Computed values

formula, symmetry, case, theory, remark, result, measured
ordered CrP0.5As0.5, P-6m2, -, PBE, -, heat of formation -0.28 eV atom⁻¹, -
B3 Ta2 Zr1, P-3m1, -, PBE, -, density of states within about 0.2 eV of the Fermi energy 0.260 states/eV per atom, -
wurtzite MgS, P6_3mc, -, HSE06@PBE, -, theoretical VBM–CBM gap 4.49 eV, -
ordered Mg0.5Cd0.5Ag, Fm-3m, -, LDA, -, volume 17.1 Å^3/atom, volume = 18.29 Å³/atom (diffraction)
wurtzite ZnSe, P63mc, -, PET-OMat-S+D3(BJ) (machine-learned potential), -, lowest optical-branch frequency at the BZ center (negative for an imaginary mode) 50.49 1/cm, -
Al2 As2 In1 P1, Imm2, -, TPSS, -, theoretical VBM–CBM gap 1.53 eV, -
O1 Ti1, Pm-3m, -, PBE, -, volume 11.3 Å^3/atom, O1 Ti1 (Fm-3m): volume = 9.89 Å³/atom (diffraction)
Co9 Mo1 Ta2, R-3m, -, PET-OMat-S (machine-learned potential), -, lowest optical-branch frequency at the BZ center (negative for an imaginary mode) 103.1 1/cm, -
PrMnCo, Ima2, -2.4% biaxial strain in the (001) plane, MACE-MPA-0 (machine-learned potential), doubtful: it relaxed to a cell whose proportions differ from the given one's by over 8%, E(ε) − E(0) 6.059 meV/atom; average in-plane stress (σxx + σyy)/2 (tensile > 0) -2.310 GPa, -
C2 Cr1 N3 Nb4, P-6m2, -, PBEsol, -, heat of formation -0.86 eV atom⁻¹, -
Ba3 O9 Sn1 Zr2, P4/mmm, at 3 GPa, HSE06@PBE, -, theoretical lowest direct bandgap 4.756 eV, -
4H diamond (C), P63/mmc, -0.8% uniaxial strain along [0001], PET-OMat-S (machine-learned potential), -, volume 5.7 Å^3/atom, "unstrained C (Fd-3m): volume = 5.67 Å³/atom (323 K, diffraction)"
double perovskite Cs2CuBiCl6, Fm-3m, at 8 GPa, optB88-vdW, -, electron effective mass 0.38 m_e, -
Fe1 I6 V1, -, 2D sheet, PBEsol, doubtful, E_vac − E_VBM 5.07 eV, -
N2 Nb1 V1, Pmm2, -, LAK, -, heat of formation -1.13 eV atom⁻¹, -
LaIr3GeSi, P6/mmm, -4.5% biaxial strain in the (0001) plane, PET-OMat-S (machine-learned potential), -, E(ε) − E(0) 82.64 meV/atom; average in-plane stress (σxx + σyy)/2 (tensile > 0) -18.37 GPa, -